Simulation summary

PBEsol predicts that K3RbCl4 (space group No. 221) has a volume per atom of 31.8 Å³ per atom.

EAM (force field) gives AgTa2 (space group No. 164) (remark: doubtful: it relaxed to a cell whose proportions differ from the given one's by over 8%) a wavenumber of the lowest-lying optical phonon at the Brillouin zone centre (negative if imaginary) of 78.50 cm-1.

PBE0@PBE predicts that HgCdS2 (space group No. 156) has a computed direct band gap of 1.811 eV.

PBE predicts that AlAs has an electron band mass of 0.33 m0. Experiment gives AlAs (F-43m) an electron mass of 0.34 m_e (300 K, density-of-states, per valley).

r2SCAN gives alpha-Mg (+1.5% biaxial strain parallel to (0001)) a basal-plane ρλ of 10.95 10⁻¹⁶ Ω m², a bulk resistivity × MFP, c direction of 10.33 10⁻¹⁶ Ω m² and a ⟨σ∥⟩ (tension positive) of 1.245 GPa.

revPBE predicts that SiC (space group No. 194) has an electronic density of states near the Fermi level (within about 0.2 eV) of 0.102 states/eV per atom.

PBEsol predicts that InBP2 (space group No. 160) has a density of 4.361 g/cm³, an average nearest-neighbor distance of 2.118 Å, an a of 3.627 Å, a unit-cell edge length c of 18.80 Å and a ⟨d⟩ from the In site to its 4 NNs of 2.451 Å.

PBEsol gives Ti3HfN4 (space group No. 65) an a of 6.056 Å, a b of 8.580 Å, a unit-cell edge length c of 3.040 Å, a density of 7.950 g/cm³ and an average nearest-neighbor distance of 2.127 Å.

PBEsol predicts that SnAg2Y (space group No. 225) has a C44 of 41.74 GPa and a Poisson's ratio νH in the Hill approximation of 0.399.

PBE predicts that rocksalt ScP (space group No. 225) (pressurized to 8 GPa) has an electronic density of states near the Fermi level (within about 0.2 eV) of 0.129 states/eV per atom, a polarization-averaged intraband plasma energy of 3.357 eV and a direction-averaged ρλ of 33.65 10⁻¹⁶ Ω m².

MACE-MPA-0 (machine-learned potential) predicts that SrGa2 (space group P6/mmm) has a ΔEf of -0.51 eV/atom.

r2SCAN predicts that hexagonal La2O3 (space group P-3m1) has a computed band gap of 4.25 eV. In experiments on it, the band gap is 5.4 eV (single crystal, optical absorption edge).

PBEsol predicts that MgO (under biaxial strain of -1.5% in the (001) plane, other dimensions fixed) has an average nearest-neighbor distance of 2.077 Å, a shortest O–neighbor distance in the first coordination shell of 2.077 Å and a maximum distance from O to its first-shell neighbors of 2.108 Å.

WC gives SrGaGeH (space group P3m1) (+1.5% biaxial strain in the (0001) plane, other dimensions held) an energy relative to the unstrained structure of 3.812 meV/atom and a ⟨σ∥⟩ (tension positive) of 2.421 GPa.

PBEsol predicts that gamma-MoC (space group No. 187) has a volume per atom of 10.2 Å³ per atom.

PBEsol predicts that cubic K3Bi (space group Fm-3m) (remark: doubtful: the gap is so narrow that the bands may be inverted) has an electron band mass of 0.04 m0.